- GaN, doped with 10^15.3 cm⁻³ Sr, grown at 1250 °C with anion share 0.9 and 10^−2 bar of hydrogen, annealed at 800 °C: VASP (PBEsol) (remark: hydrogen from H2 or its compound with the anion, whichever gives it the lower chemical potential) acceptor level 0.514 eV
- BiCdO2I (No. 38): r2SCAN with spin-orbit coupling Rashba coefficient of the conduction edge in r2SCAN 1.25 eV Å, share of the conduction edge's spins on one axis in r2SCAN 54 %, overall share of the conduction edge's spins on one axis in r2SCAN 53 %, valley splitting of the valence edge in r2SCAN 0.000 meV
- KLa2Th2Ni4 (No. 71), (010)-oriented surface, non-spin-polarized: r2SCAN+rVV10 surface energy 0.30 J/m²
- LaAl6 (No. 136): DFT (r2SCAN) magnetic moment 0.00 μB per atom
- LaNi2 (No. 191): DFT (r2SCAN) largest atomic moment 0.42 μB, magnetisation 0.00 T, size of the spin polarisation at Fermi level 0.0 %, lead of parallel spins over the best other order -6 meV per magnetic atom
- Sc2Ru (No. 140), (110)-oriented surface: DFT-PBE surface energy 1.37 J/m²
- Lu5Pt2Sb (No. 140): DFT (r2SCAN) formation energy -1.08 eV per atom
- PuNi2Al (No. 166): DFT (r2SCAN) density 10.24 g/cm³, cohesive energy 4.32 eV/atom, states at Fermi level 0.485 per eV per atom
- Al-doped 4H-SiC (10^18.4 cm⁻³) grown at 1625 °C with an anion share of 0.9: HSE06 defect energies in mass action (remark: in holes, at the solubility limit) log10 of the doping limit per cm³ 18.30
- Ba5Nb2O9(O2) (Cm): r2SCANh magnetic moment 0.00 μB per atom
- Zn2P2O7 (No. 14): DFT (r2SCAN) volume 10.9 Å³ per atom; vs measured: Zn2P2O7 (C2/c): volume = 10.96 Å³/atom (diffraction)
- TlBiF6 (No. 148): r2SCAN+rVV10 volume 15.7 Å³ per atom